monoclinic Mn2Cu3NiO6 [C2/m, No. 12] by PBE+U → length of lattice vector a 5.379 angstrom, unit-cell edge length b 9.035 angstrom, unit-cell parameter c 5.952 angstrom, conventional unit-cell parameter β 106.0 deg
monoclinic Nb4AsP3 [C2, No. 5] by PBE → length of lattice vector a 4.776 angstrom, unit-cell edge length b 11.50 angstrom, unit-cell parameter c 4.776 angstrom, ρ 6.830 g/cc, mean distance to the closest neighbouring atom 2.548 angstrom, conventional unit-cell parameter β 90.45 deg
monoclinic CuCo2CrO4 [C2/m, No. 12] by PBEsol → length of lattice vector a 11.48 angstrom, unit-cell edge length b 2.848 angstrom, unit-cell parameter c 4.919 angstrom, ρ 6.207 g/cc, mean distance to the closest neighbouring atom 1.882 angstrom, conventional unit-cell parameter β 98.25 deg
monoclinic Zr2CN [C2/m, No. 12] by PBE → length of lattice vector a 10.92 angstrom, unit-cell edge length b 3.293 angstrom, unit-cell parameter c 5.699 angstrom, ρ 6.862 g/cc, mean distance to the closest neighbouring atom 2.312 angstrom, conventional unit-cell parameter β 100.0 deg
trigonal Co3NiSiPb [P3m1, No. 156] by PBEsol → length of lattice vector a 3.931 angstrom, unit-cell parameter c 5.733 angstrom, ρ 10.19 g/cc, mean distance to the closest neighbouring atom 2.347 angstrom, smallest first-neighbour distance of lead 2.614 angstrom, longest Pb bond length in the first coordination shell 3.184 angstrom
orthorhombic TaSiCSn [Pmm2, No. 25] by PBE → length of lattice vector a 2.996 angstrom, unit-cell edge length b 3.101 angstrom, unit-cell parameter c 7.346 angstrom, ρ 8.266 g/cc, mean distance to the closest neighbouring atom 2.145 angstrom, smallest first-neighbour distance of tantalum 2.706 angstrom
MnO2 [Fd-3m], no spin by PBEsol → length of lattice vector a 7.899 angstrom, ρ 4.686 g/cc, mean distance to the closest neighbouring atom 1.869 angstrom [measured: MnO2 (pyrolusite, P42/mnm): density = 5.234 g/cm³ (X-ray); MnO2 (spinel (λ), Fd-3m): a = 8.029 Å]
monoclinic niobia [P2/m, No. 10], [010] axis strained uniaxially by -2% by r²SCAN → length of lattice vector a 3.865 angstrom, unit-cell edge length b 3.775 angstrom, unit-cell parameter c 6.713 angstrom, ρ 4.621 g/cc, mean distance to the closest neighbouring atom 1.904 angstrom, smallest first-neighbour distance of oxygen 1.903 angstrom [measured: Nb2O5 (P2/m): a = 21.08, b = 3.83, c = 19.33 Å (298 K, powder X-ray diffraction, on the paper's own axes); unstrained Nb2O5 (H-Nb2O5, P2/m): density = 4.55 g/cm³]
zinc blende aluminium nitride, +2.25% equibiaxial strain in (111) by PBEsol → length of lattice vector a 4.432 angstrom, ρ 3.130 g/cc, mean distance to the closest neighbouring atom 1.901 angstrom, smallest first-neighbour distance of nitrogen 1.901 angstrom, longest N bond length in the first coordination shell 1.925 angstrom, out-of-plane strain normal to (111) -0.812 % [measured: unstrained AlN (hexagonal, P63mc): density = 3.255 g/cm³ (298 K); unstrained AlN (zincblende, F-43m): a = 4.37 Å]
tetragonal yttrium nickel borocarbide [I4/mmm, No. 139], P = 9 GPa by PBE → length of lattice vector a 3.494 angstrom, unit-cell parameter c 10.24 angstrom, ρ 6.374 g/cc, mean distance to the closest neighbouring atom 1.837 angstrom, smallest first-neighbour distance of boron 1.482 angstrom, longest B bond length in the first coordination shell 1.482 angstrom [measured: YNi2B2C (I4/mmm) at ambient pressure: a = 3.529, c = 10.538 Å (300 K)]
orthorhombic NaFeHfO4 [Pmc21, No. 26] by PBE+U → length of lattice vector a 3.128 angstrom, unit-cell edge length b 11.09 angstrom, unit-cell parameter c 9.462 angstrom
trigonal Al5GaN6 [P31m, No. 157], [0001] axis strained uniaxially by -1.5% by PBEsol → length of lattice vector a 5.427 angstrom, unit-cell parameter c 4.950 angstrom, ρ 3.797 g/cc, mean distance to the closest neighbouring atom 1.892 angstrom, smallest first-neighbour distance of aluminum 1.882 angstrom, longest Al bond length in the first coordination shell 1.895 angstrom
trigonal HgZnSSe [P3m1, No. 156], -0.5% equibiaxial strain in (11-20) by PBEsol → length of lattice vector a 4.014 angstrom, unit-cell parameter c 6.751 angstrom, ρ 6.609 g/cc, mean distance to the closest neighbouring atom 2.434 angstrom, smallest first-neighbour distance of sulfur 2.402 angstrom, longest S bond length in the first coordination shell 2.500 angstrom
tetragonal NiCu2O4 [I41/a, No. 88] by PBEsol → length of lattice vector a 5.130 angstrom, unit-cell parameter c 10.07 angstrom, ρ 6.259 g/cc, mean distance to the closest neighbouring atom 1.847 angstrom
YCo4Ni [P-6m2] by PBE → length of lattice vector a 4.901 angstrom, unit-cell parameter c 3.960 angstrom, ρ 7.727 g/cc, mean distance to the closest neighbouring atom 2.498 angstrom
monoclinic SnSi7C5Ge3 [Pm, No. 6], +0.75% equibiaxial strain in (010) by PBEsol → length of lattice vector a 6.177 angstrom, unit-cell edge length b 3.159 angstrom, unit-cell parameter c 11.54 angstrom, ρ 4.465 g/cc, mean distance to the closest neighbouring atom 2.018 angstrom, smallest first-neighbour distance of germanium 2.281 angstrom
TlInClBr [P4mm], -1% uniaxial strain along [001] by PBE → length of lattice vector a 3.974 angstrom, unit-cell parameter c 7.938 angstrom, ρ 5.756 g/cc, mean distance to the closest neighbouring atom 3.286 angstrom, smallest first-neighbour distance of chlorine 3.247 angstrom, longest Cl bond length in the first coordination shell 3.979 angstrom
WS3 [P4/nmm], at 2 GPa by PBE+D3(BJ) → length of lattice vector a 6.272 angstrom, unit-cell parameter c 5.397 angstrom, ρ 4.380 g/cc, mean distance to the closest neighbouring atom 2.208 angstrom, smallest first-neighbour distance of sulfur 2.120 angstrom, longest S bond length in the first coordination shell 2.296 angstrom
orthorhombic LiAlTi2O6 [Pmm2, No. 25] by PBE → length of lattice vector a 3.217 angstrom, unit-cell edge length b 8.346 angstrom, unit-cell parameter c 4.991 angstrom, ρ 2.796 g/cc, mean distance to the closest neighbouring atom 1.802 angstrom, smallest first-neighbour distance of titanium 1.683 angstrom
Fe2CoNi [Pmma], +1% biaxial strain in the (010) plane by PBEsol → length of lattice vector a 5.008 angstrom, unit-cell edge length b 3.441 angstrom, unit-cell parameter c 10.03 angstrom, ρ 8.812 g/cc, mean distance to the closest neighbouring atom 2.463 angstrom, smallest first-neighbour distance of iron 2.459 angstrom
BaHfTi2O7 [Imma] by r²SCAN → length of lattice vector a 6.894 angstrom, unit-cell edge length b 7.394 angstrom, unit-cell parameter c 10.63 angstrom, ρ 6.416 g/cc, mean distance to the closest neighbouring atom 2.017 angstrom, smallest first-neighbour distance of titanium 1.812 angstrom
4H-SiC [P63mc], -1% uniaxial strain along [11-20] by PBEsol → length of lattice vector a 3.081 angstrom, unit-cell parameter c 10.10 angstrom, ρ 3.227 g/cc, mean distance to the closest neighbouring atom 1.880 angstrom, smallest first-neighbour distance of silicon 1.879 angstrom, longest Si bond length in the first coordination shell 1.897 angstrom [measured: unstrained SiC (4H, P63mc): a = 3.08 Å (may contain about 1 at% Al, X-ray diffraction); unstrained SiC (mixed 4H and 6H, P63mc): density = 3.21 g/cm³ (ceramic, sintered with 1.5 wt% C added, about 0.6 wt% O in powder)]
orthorhombic Sn2SiGeO8 [Immm, No. 71], -1.5% equibiaxial strain in (001) by PBEsol → length of lattice vector a 5.929 angstrom, unit-cell edge length b 6.271 angstrom, unit-cell parameter c 6.517 angstrom, ρ 6.388 g/cc, mean distance to the closest neighbouring atom 1.840 angstrom, smallest first-neighbour distance of oxygen 1.778 angstrom
orthorhombic ScTaGe4 [F222, No. 22], [100] axis strained uniaxially by -0.8% by PBE → length of lattice vector a 5.120 angstrom, unit-cell edge length b 8.839 angstrom, unit-cell parameter c 9.063 angstrom, ρ 8.364 g/cc, mean distance to the closest neighbouring atom 2.696 angstrom, smallest first-neighbour distance of scandium 2.708 angstrom